{"formula": "SrPtIn", "sg": "Pnma", "case": "wavelength: 827, thickness: 10", "xc": "r2SCAN, from the optical spectrum", "Drude plasma energy ħω_p [eV]": 3.93}
{"formula": "SrIrO₄", "sg": "C2/c", "xc": "DFT (r2SCAN)", "bulk elastic modulus [GPa]": 74}
{"formula": "CrB-type VB", "sg": "Cmcm", "xc": "DFT (r2SCAN)", "ρ(300 K) for 8 nm × 8 nm wire (r2SCAN, SOC-corrected where applicable) [μΩ cm]": 22.4, "r2SCAN Drude scattering time τ of electrons at 300 K, including any SOC correction [fs]": 28.1, "phonon-limited resistivity at 77 K from the Ziman formula (r2SCAN, including any spin-orbit correction) [μΩ cm]": 0.36, "plasma frequency (r2SCAN, with any SOC correction) [eV]": 4.15, "phonon-limited TCR at 300 K (r2SCAN, including any SOC correction) [% per K]": 0.494, "resistivity anisotropy ρ_max/ρ_min (r2SCAN, with any spin-orbit correction)": 1.53}
{"formula": "TlPr₃O₆ (110)", "sg": "Cmc2₁", "xc": "DFT (r2SCAN)", "remark": "4f levels left out", "ionization potential (IP) [eV]": 5.30}
{"formula": "La₂SeS₂", "sg": "P-3m1", "xc": "HSEsol", "calculated electronic band gap [eV]": 2.86}
{"formula": "NbRh₇", "sg": "Fm-3m", "xc": "DFT (r2SCAN)", "crystal density [g/cc]": 11.97, "decomposition energy ΔE_d (compound minus competing phases) [meV atom⁻¹]": 31, "cohesion energy [eV per atom]": 5.80, "DOS at the Fermi level [per eV per atom]": 0.97}
{"formula": "Mg₂ZnAs₂", "sg": "P3m1", "xc": "an optimally tuned hybrid (PBE-based, with a spin-orbit correction)", "calculated E_g^dir − E_g (optimally tuned hybrid) [eV]": 0.29}
{"formula": "aragonite-type LaBO₃", "xc": "DFT (r2SCAN)", "ε_elec from r2SCAN": 3.61}
{"formula": "NaMgBO₃", "sg": "C2/m", "xc": "DFT (r2SCAN)", "total magnetic moment per atom [μB per atom]": 0.00}
{"formula": "SmNbB₄", "sg": "P6/mmm", "xc": "DFT-PBEsol", "bulk resistivity at room temperature [μΩ cm]": 7.8}
{"formula": "CuNiV₄O₁₂", "sg": "C2", "xc": "Boltzmann equation in r2SCAN+U", "relative contribution of phonon coherences to the lattice thermal conductivity at 300 K (BTE, r2SCAN+U) [%]": 26.19, "mean fractional phonon linewidth ⟨Γ/ω⟩ at T = 300 K from r²SCAN+U [%]": 4.3}
{"formula": "Ti₃ZnO", "sg": "P4/mbm", "xc": "DFT (r2SCAN)", "formation energy [eV per atom]": -1.26}
{"formula": "CuZn₂AlTe₄", "sg": "I-42m", "xc": "AMSET without the carriers' screening of phonons (r2SCAN's bands fitted to HSE06's, with spin-orbit coupling)", "fraction of hole scattering due to polar phonons in the pure crystal at 600 K [%]": 95, "thermoelectric power factor (PF) anisotropy ratio, best/worst axis, with hole doping optimized for the best axis (AMSET, T = 600 K)": 1.1, "peak thermoelectric power factor (PF) for holes along the most favorable axis calculated with AMSET at 600 K [μW/(cm K²)]": 17.7, "hole conductivity σ_p from AMSET (10¹⁹ holes/cm³, 600 K) [S/cm]": 54, "AMSET carrier mobility at a p-type doping level of 10¹⁹ cm⁻³ and T = 600 K [cm²/(V s)]": 34}
{"formula": "W₃B", "sg": "Cmcm", "xc": "the bands' velocities (r2SCAN, with PBEsol's spin-orbit correction)", "plasma frequency (r2SCAN, with any SOC correction) [eV]": 3.53}
{"formula": "BaCu₂O₂", "sg": "I4₁/amd", "xc": "hybrid DFT (HSE06)", "κ_L along a at 300 K (HSE06, BTE) [W m⁻¹ K⁻¹]": 2.79, "lattice contribution to the thermal conductivity along b at 300 K (Boltzmann transport, HSE06 hybrid functional) [W m⁻¹ K⁻¹]": 2.79, "κ_L along c at 300 K (HSE06, phonon BTE) [W m⁻¹ K⁻¹]": 1.81, "mean free path above which phonons carry half of the heat at 300 K (Boltzmann transport, HSE06) [nm]": 9.0, "orientation-averaged phonon thermal conductivity at 300 K excluding phonon-isotope scattering (BTE with the HSE06 hybrid functional) [W m⁻¹ K⁻¹]": 2.49, "4ph share of the total scattering rate of heat-carrying phonons at 300 K (HSE06 phonon BTE) [%]": 18.6}
{"formula": "A15 Nb3Ga", "sg": "Pm-3n", "case": "(321) surface", "xc": "DFT (r2SCAN)", "surface formation energy [J m⁻²]": 2.16}
{"formula": "TiTaMo", "sg": "P4/nmm", "xc": "DFT (r2SCAN)", "remark": "the magnetic order is undecided", "maximum magnetic moment on an individual atom [Bohr magnetons]": 0.31, "saturation magnetisation μ_0M_s [T]": 0.00, "magnitude of the spin polarisation P at the Fermi energy [%]": 0.00, "energy gain of the FM state over the most stable alternative spin configuration [meV per magnetic atom]": -3}
{"formula": "BaLaAlO₄", "sg": "P2₁2₁2₁", "xc": "DFT (r2SCAN)", "fraction of the positive contribution to thermal expansion canceled by modes with negative Grüneisen parameters at 300 K (r2SCAN) [%]": 0.00, "orientationally averaged coefficient of linear thermal expansion α_L at 300 K from fully quasiharmonic r²SCAN calculations [10⁻⁶/K]": 11.5, "mean linear CTE (300–1000 K) mismatch with 5 × 10⁻⁶/K (r2SCAN) [10⁻⁶/K]": 6.87}
{"formula": "K3AuS2", "sg": "R-3c", "case": "(11-20) surface", "xc": "DFT (r2SCAN)", "ionization potential (IP) [eV]": 3.03}
{"formula": "Nd₄AsTe₃", "sg": "Cmmm", "xc": "DFT-PBEsol", "bulk elastic modulus [GPa]": 67}
{"formula": "PuPdSi₃", "sg": "I4mm", "xc": "DFT (r2SCAN)", "crystal density [g/cc]": 8.30, "decomposition energy ΔE_d (compound minus competing phases) [meV atom⁻¹]": 52, "cohesion energy [eV per atom]": 4.86, "DOS at the Fermi level [per eV per atom]": 0.83}
{"formula": "AgZnInSe₃", "sg": "Cm", "xc": "r2SCAN+rVV10", "bulk elastic modulus [GPa]": 58}
{"formula": "Ge(TeO₃)₂", "sg": "P2₁/c", "measured": "volume 14.81 Å³/atom (293 K, diffraction)", "xc": "HSEsol", "volume [Å3/atom]": 14.8}
{"formula": "YScS2", "sg": "R-3m", "xc": "DFT (r2SCAN)", "ρ(300 K) for 8 nm × 8 nm wire (r2SCAN, SOC-corrected where applicable) [μΩ cm]": 42.6, "r2SCAN Drude scattering time τ of electrons at 300 K, including any SOC correction [fs]": 4.0, "phonon-limited resistivity at 77 K from the Ziman formula (r2SCAN, including any spin-orbit correction) [μΩ cm]": 5.26, "plasma frequency (r2SCAN, with any SOC correction) [eV]": 6.28, "temperature coefficient of resistivity (TCR) due to electron-phonon scattering at 300 K [% per K]": 0.358, "resistivity anisotropy ρ_max/ρ_min (r2SCAN, with any spin-orbit correction)": 1.06}
{"formula": "CuHg₂AlS₄", "sg": "I-4", "xc": "MPB, on r2SCAN with the gap of HSE06", "minimum pitch between two waveguides at 1310 nm [nm]": 1172}
{"formula": "TmCoO₃ (001)", "sg": "Pnma", "case": "no spin", "xc": "r2SCAN+U", "surface formation energy [J m⁻²]": 2.00}
{"formula": "Rb₂InGe₄As₇", "sg": "Cm", "xc": "Boltzmann equation in the hybrid HSE06", "coherence fraction κ_C/κ_L at 300 K (HSE06, BTE) [%]": 5.79, "average frequency-normalised phonon broadening at 300 K at the HSE06 level [%]": 1.7}
{"formula": "Cd₈Te₇S", "sg": "P-42m", "xc": "r2SCAN+rVV10", "crystal density [g/cc]": 5.66, "decomposition energy ΔE_d (compound minus competing phases) [meV atom⁻¹]": 12, "cohesion energy [eV per atom]": 2.48}
{"formula": "Ba₃SeO₆", "sg": "R-3", "xc": "HSE06 with independent particles", "HSE06 Abbe number": 43.2, "HSE06 high-frequency dielectric constant in the independent-particle approximation": 3.64, "linear absorption coefficient at a wavelength of 193 nm from HSE06 hybrid-functional bands [per μm]": 22.63}
{"formula": "PaC", "sg": "Fm-3m", "xc": "the Boltzmann equation for a metal (on r2SCAN's electron-phonon coupling, with PBEsol's spin-orbit correction)", "electron λ_mfp (300 K, r2SCAN, any SOC correction applied) [nm]": 4.1, "phonon-limited electrical resistivity at 300 K [μΩ cm]": 22.70, "ρ(300 K) for 8 nm × 8 nm wire (r2SCAN, SOC-corrected where applicable) [μΩ cm]": 30.7, "r2SCAN Drude scattering time τ of electrons at 300 K, including any SOC correction [fs]": 7.3, "resistivity anisotropy ρ_max/ρ_min (r2SCAN, with any spin-orbit correction)": 1.00, "minimum over directions of the phonon-limited resistivity ρ at 300 K (r2SCAN, with SOC correction if any) [μΩ cm]": 22.70}
{"formula": "KNiIO₆", "sg": "P312", "xc": "r2SCAN+U", "crystal density [g/cc]": 4.12, "decomposition energy ΔE_d (compound minus competing phases) [meV atom⁻¹]": 13}
{"formula": "Ti₂MoPd", "sg": "P4/mmm", "xc": "DFT (r2SCAN)", "volume [Å3/atom]": 15.6}